DFT results

According to SevenNet-l3i5 (machine-learned potential), La1 O2 Se2 Ta1 in R$\bar{3}$m has a G$_H$ of 33.42 GPa, a VRH-averaged elastic modulus E of 91.31 GPa, an elastic stiffness constant C$_{11}$ of 139.4 GPa, an elastic stiffness constant C$_{12}$ of 94.46 GPa, an elastic stiffness constant C$_{13}$ of 89.69 GPa and an elastic stiffness constant C$_{33}$ of 212.1 GPa.

According to r²SCAN+D3(BJ), moschelite (HgI) (+1.5% strain applied along the [100] axis) has a harmonic average of the effective mass of holes over crystal directions of 0.579 mₑ, a ΔE vs. the undeformed cell of 0.041 meV atom⁻¹ and a uniaxial stress (+ tensile, − compressive) of 0.028 GPa.

According to GGA-PBE, GaAlAs2 in P3m1 has a m$_e$* of 0.06 mₑ.

According to GGA-PBE, CoFe in P-6m2 (-1.5% biaxial strain in the (0001) plane, other dimensions held) has a softest optical mode frequency at q = 0 (negative if unstable) of 60.96 1/cm.

According to PET-MAD-S 1.6 (machine-learned potential), InAlTe2 in R-3m (-2.4% uniaxial strain along [11-20]) has a ΔE vs. the undeformed cell of 3.032 meV atom⁻¹ and a uniaxial stress (+ tensile, − compressive) of -1.393 GPa.

According to GGA-PBE, fluorite-type NiSi$_2$ has a softest optical mode frequency at q = 0 (negative if unstable) of 296.4 1/cm.

At the GGA-PBE level, As1 I2 Sr2 Tl1 in P$\bar{6}$m2 ((0001)-plane biaxial strain: +0.75%) (remark: without LO-TO splitting) shows a highest optical phonon frequency at Γ of 161 1/cm.

At the GGA-PBEsol level, BaSrF2Cl2 in Imma (+1% uniaxial strain along [010], other dimensions held) shows a calculated energy gap of 5.5 eV.

At the GGA-PBEsol level, Mg2 S3 Se1 Zn2 in P3m1 ((10$\bar{1}$0)-plane biaxial strain: +1.6%) shows a harmonic average of the effective mass of holes over crystal directions of 0.561 mₑ, a ΔE vs. the undeformed cell of 3.115 meV atom⁻¹ and an average of the two in-plane principal stresses (tension taken as positive) of 1.605 GPa.

At the GGA-PBE level, Cr1 Mo4 Ni1 P6 in C2/m shows an E$_f$ of -0.5 eV/atom.

At the HSE06@PBE level, ordered Ge$_{0.125}$Si$_{0.875}$ in I$\bar{4}$2m shows a calculated energy gap of 1.1 eV.

At the LDA level, B2TaNbO8 in I-4m2 (-1% uniaxial strain along [110]) shows a lattice constant a of 6.160 Å, a lattice constant c of 5.465 Å, a theoretical density of 6.783 g/cm^3, a mean nearest-neighbour distance of 1.553 Å, a minimum distance from O to its nearest neighbors of 1.459 Å and a longest O–neighbour distance in the first coordination sphere of 1.461 Å.

At the HSE06@PBE level, MgZn2O3 in P63mc (at 6 GPa) shows a calculated lowest direct band-gap energy E$_{dir}$ of 3.317 eV. Experiment gives MgZn2O3 (alloy, P63mc) a band gap of 3.99 eV (film, optical transmission).

According to r²SCAN+D3(BJ), CsCl-type LiAg in Pm-3m has a near-Fermi-level density of states (DOS, window half-width ≈ 0.2 eV) of 0.283 states/eV per atom, a ⟨v$_F$⟩ of 10.54 10⁵ m/s, a G$_H$ of 14.98 GPa, a VRH-averaged elastic modulus E of 40.98 GPa, an elastic stiffness constant C$_{11}$ of 55.90 GPa and an elastic stiffness constant C$_{12}$ of 49.52 GPa.

At the GGA-PBEsol level, ordered CdS$_{0.5}$Se$_{0.5}$ in I2$_1$2$_1$2$_1$ ((001) plane strained biaxially by +2%, remaining dimensions unchanged) shows a harmonic average of the effective mass of holes over crystal directions of 0.190 mₑ, a ΔE vs. the undeformed cell of 6.620 meV atom⁻¹ and an average of the two in-plane principal stresses (tension taken as positive) of 2.191 GPa.

At the LDA level, AlB2-type ScB$_2$ (at p = 6 GPa) shows a cell volume per atom of 9 Å³ per atom. When ScB2 (P6/mmm) at ambient pressure is measured, the volume is 10.08 Å³/atom (diffraction).

According to optB88-vdW, B3 Ti1 W1 in Cmcm has a near-Fermi-level density of states (DOS, window half-width ≈ 0.2 eV) of 0.377 states/eV per atom.

According to PBE+D3(BJ), Se in P3$_1$21 ((0001)-plane biaxial strain: +0.75%) (remark: without LO-TO splitting) has a highest optical phonon frequency at Γ of 204 1/cm. In experiments on unstrained Se (trigonal selenium, P3121), the highest zone-centre phonon is 237 cm⁻¹ (single crystal, A1, Raman).

At the GGA-PBEsol level, Co1 Mg1 O2 in P3m1 shows a theoretical density of 4.158 g/cm^3, a mean nearest-neighbour distance of 1.948 Å, a lattice constant a of 3.228 Å, a lattice constant c of 15.30 Å and an average Co-site bond length (4 nearest neighbors) of 1.954 Å.

According to MACE-MPA-0 (machine-learned potential), PbSi5C3Ge3 in P3m1 (+0.75% uniaxial strain along [1-100]) has a ΔE vs. the undeformed cell of 0.285 meV atom⁻¹ and a uniaxial stress (+ tensile, − compressive) of 0.714 GPa.

According to GGA-PBEsol, K2 Te3 in Pnma has a longest K–neighbour distance in the first coordination sphere of 3.881 Å.

At the PET-OMat-S (machine-learned potential) level, ordered Sn$_{0.25}$Ge$_{0.75}$ in P$\bar{6}$m2 shows an E$_f$ of 0.0 eV/atom.

At the GGA-PBE level, Hf3ZrN2 in Amm2 (-1.5% biaxial strain in the (100) plane) shows a calculated energy gap of 0.0 eV.

According to MACE-MPA-0+D3(BJ) (machine-learned potential), Al2 Ga2 Ge1 O8 in C2/m (uniaxial strain ∥ [001]: +2.4%, transverse dimensions constant) has a ΔE vs. the undeformed cell of 5.519 meV atom⁻¹ and a uniaxial stress (+ tensile, − compressive) of 6.758 GPa.